{"formula": "NaRaNiGe", "sg": "Cmcm", "xc": "r2SCAN, for the best-conducting or the mean polarisation", "remark": "above a zero of ε1 at 4.09 eV that is too damped to count", "lowest plasmon energy (best-conducting or mean polarization) [eV]": 8.26}
{"formula": "K2Si2O5", "sg": "Aea2", "xc": "r2SCAN", "V/N [Å^3/atom]": 16.0, "expt.": "K2Si2O5 (Cc): volume = 15.15 Å³/atom (150 K, diffraction)"}
{"formula": "LiCdSb", "sg": "F-43m", "case": "temperature: 300, grain: 50", "xc": "r2SCAN", "r2SCAN lattice thermal conductivity for 50 nm grains normalized to the bulk value at 300 K [%]": 48}
{"formula": "TlBaO3", "sg": "Imma", "xc": "r2SCAN", "V/N [Å^3/atom]": 15.8}
{"formula": "CaCu2S2", "sg": "#164", "xc": "r2SCAN+rVV10", "remark": "without LO-TO splitting", "highest optical phonon frequency at Γ [1/cm]": 313}
{"formula": "PbO2", "sg": "#164", "xc": "r2SCAN", "ρ_calc [g/cc]": 8.72, "E_coh [eV atom⁻¹]": 3.65, "expt.": "PbO2 (P42/mnm): density = 9.4 g/cm³ (298 K); PbO2 (rutile, P42/mnm): cohesive energy = 232.3 kcal/mol"}
{"formula": "SrHgO2", "sg": "R-3m", "xc": "r2SCAN", "maximum phonon frequency ω_max at the Gamma point (no NAC) [1/cm]": 656, "wavenumber of the most intense Raman band in the 120–400 cm⁻¹ region [1/cm]": 232, "absolute Raman efficiency of the dominant line in the 120–400 cm⁻¹ window [10⁻⁹ per cm and steradian]": 255.9, "combined scattering efficiency of all Raman peaks from 120 to 400 cm⁻¹ (longitudinal optical phonons omitted) [10⁻⁹ per cm and steradian]": 255.9, "Raman peak area ratio A(strongest, 120–400 cm⁻¹)/A(total above 50 cm⁻¹) for non-LO modes [%]": 34}
{"formula": "Sr2PbO3", "sg": "#71", "xc": "r2SCAN+rVV10", "V/N [Å^3/atom]": 17.1}
{"formula": "AcAgCdSe3", "sg": "#63", "xc": "r2SCAN", "V/N [Å^3/atom]": 26.2}
{"formula": "TiTaC2", "sg": "#166", "xc": "r2SCAN", "ρ_calc [g/cc]": 9.86, "ΔE vs. competing phases [meV atom⁻¹]": 3, "E_coh [eV atom⁻¹]": 7.86, "density of states at the Fermi level [per eV per atom]": 0.28}
{"formula": "HfAl4C4", "sg": "#164", "xc": "r2SCAN", "ρ_calc [g/cc]": 5.29, "ΔE vs. competing phases [meV atom⁻¹]": 12, "E_coh [eV atom⁻¹]": 6.09, "density of states at the Fermi level [per eV per atom]": 0.12}
{"formula": "GaAlGeO5", "sg": "Cc", "xc": "HSE06", "theoretical smallest valence-to-conduction band separation at the same k-point [eV]": 5.28}
{"formula": "Rb2PoO3", "sg": "#14", "case": "temperature: 300, mass of: Rb, mass: 23.0", "xc": "Boltzmann equation in r2SCAN, with Rb's mass set to 23", "average lattice thermal conductivity at 300 K (BTE, r2SCAN) with the atomic mass of one element changed [W m-1 K-1]": 1.11, "r2SCAN Boltzmann-transport lattice thermal conductivity κl along the best-conducting direction at 300 K after mass substitution on one element [W m-1 K-1]": 1.23, "lattice thermal conductivity along the least conductive direction at 300 K (BTE, r2SCAN, one element's atomic mass modified) [W m-1 K-1]": 0.91, "κL,max/κL,min at 300 K (r²SCAN, BTE, mass of one element modified)": 1.35, "r2SCAN BTE isotope-pure κph at T = 300 K, averaged over directions, with one element assigned a different mass [W m-1 K-1]": 1.12, "average phonon linewidth-to-frequency ratio at 300 K from the r2SCAN Boltzmann transport equation with the mass of one element modified [%]": 4.5}
{"formula": "Ti2ZnC", "sg": "#166", "xc": "r2SCAN", "ρ(300 K) [μΩ cm]": 35.6}
{"formula": "Mg6Ir7Al16", "sg": "#225", "xc": "r2SCAN", "redness minus yellowness (a* − b*)": -12}
{"formula": "Y2Th2FeC3", "sg": "#71", "xc": "the learned potential PET-OMATPES, at its own relaxed structure and not DFT's", "mean atomic volume of the MLFF-optimized structure [Å^3/atom]": 19.57, "MLIP formation energy (MLIP-relaxed structures) [eV atom⁻¹]": -0.340, "MLIP energy above competing phases (MLIP-relaxed structures) [meV atom⁻¹]": 55}
{"formula": "CaBi", "sg": "#194", "xc": "PBE", "ρ_calc [g/cc]": 5.85, "ΔE vs. competing phases [meV atom⁻¹]": 12, "E_coh [eV atom⁻¹]": 2.99, "density of states at the Fermi level [per eV per atom]": 0.30}
{"formula": "HgCd(SCN)4", "sg": "#82", "xc": "DD-r2SCANH with spin-orbit coupling", "minimum direct energy gap less the fundamental gap with the dielectric-dependent hybrid DD-r²SCANH [eV]": 0.16}
{"formula": "Ge2Br", "sg": "#164", "xc": "r2SCAN+D4, averaged at 300 K", "mean hole effective mass mh* [m₀]": 0.46}
{"formula": "Rb2SiTe3", "sg": "#2", "xc": "r2SCAN+rVV10", "V/N [Å^3/atom]": 40.0}
{"formula": "MoTc3Al2B4", "sg": "#38", "xc": "r2SCAN", "formation energy from the elements [eV atom⁻¹]": -0.53}
{"formula": "CaOSe", "sg": "#215", "xc": "optB86b-vdW", "formation energy from the elements [eV atom⁻¹]": -1.76}
{"formula": "KCu2S2", "sg": "#139", "xc": "r2SCAN", "minimum plasma frequency over polarization directions [eV]": 1.46, "planar-surface αs [%]": 70, "principal plasma energy ratio ħω_p,mid/ħω_p,max": 1}
{"formula": "NaBe2As2", "sg": "#139", "xc": "r2SCAN+rVV10", "net magnetization [μB/atom]": 0.00}